Calculated properties

Calculations on a two-dimensional crystal of SnSeS (space group P1) (1-layer slab) with PBE+D3(BJ) yield a calculated band gap of 1.1 eV. When SnSeS (alloy, P-3m1) is measured, the band gap is 1.59 eV (nanostructure, diffuse reflectance).
Calculations on Si-site Ga (Ga_Si) in CdNa₂SiO₄ (space group C222₁) (1 of 4 replaced) with SCAN yield a M_tot per cell of 1 μ_B and a highest spin moment of any atom of 0.156 μ_B.
With PET-OMAD-S+D3(BJ) (machine-learned potential), we obtain for a two-dimensional crystal of 1T-HfSe₂ (number of layers: 4) a cleaving energy of 0.8 J/m^2.
With PBE, we obtain for SrSi₂ (space group P4₁32) an enthalpy of formation of -0.4 eV per atom. When SrSi2 (I41/amd) is measured, the formation enthalpy is -120.9 kJ/mol (298 K, Knudsen effusion mass spectrometry and weight loss).
With PBE, we obtain for Pb₂Ge₂TeSe₃ (space group Cm) an average distance between Ge and its 3 nearest neighbours of 2.751 Å and an average distance between Pb and its 3 nearest neighbours of 3.050 Å.
With PBE, we obtain for As-site Ge (Ge_As) in famatinite-type Cu₃AsSe₄ (1 of 4 replaced) a DOS within ~0.4 eV of EF of 0.434 states/eV per atom.
Calculations on N-site S (S_N) in NbTaN (space group P4/nmm) (1 of 8 replaced) with MACE-MPA-0 (machine-learned potential) yield a substitution energy E_sub of 1.9 eV.
Calculations on the (100) surface of In2BP2As (space group I-4m2) (5.7 Å film) with PBE (remark: doubtful: it includes the strain energy of another functional's geometry) yield a surface energy σ of 0.4 J/m^2.
With PBE+D3(BJ), we obtain for As substituting for Se (next to 3 Pt) in Sn2PtS4Se2 (space group P3m1) (1 in 8) an a of 3.718 Å, a unit-cell parameter c of 16.14 Å, an average distance from the impurity site to the 3 nearest atoms of 2.479 Å and a ΔV_atom/V_atom of -1.223 %.
Calculations on the (1 1 0) surface plane of BTaO₄ (space group I4₁/amd) (slab thickness = 6.6 Å) with PBEsol yield an EA of 4.7 eV.
Calculations on the (0 1 0) surface plane of AlGa₃As₂P₂ (space group Cm) (slab thickness = 9.8 Å) with r2SCAN yield a surface energy σ of 0.8 J/m^2.
Calculations on the (0 1 0) surface plane of Al₂CuCo (space group Pmn2₁) (slab thickness = 9.4 Å) with PBE yield a work function of 4.3 eV.
Calculations on Si substituting for N (site 2 of 4) in ScAl3N4 (space group Pm) (12.5% Si) with PBEsol yield a calculated widest DOS gap near the Fermi level EF of 0.417 eV and a calculated occupied-unoccupied gap of 0.000 eV.
Calculations on the (0 0 1) surface plane of β-WB (slab thickness = 10.9 Å) with r2SCAN yield a calculated band gap of 0.0 eV. In experiments on bulk WB (Cmcm), the band gap is 0 eV (a metal, no gap).
With PET-OMat-S (machine-learned potential), we obtain for Al₅P₃As₂ (space group Imm2) a frequency of the lowest Γ-point optical mode (negative values denote imaginary frequencies) of 80.88 1/cm.
With RPBE+D3, we obtain for a neutral C-on-Ge antisite in a sheet of GeC (32-atom cell) an EA of 3.1 eV.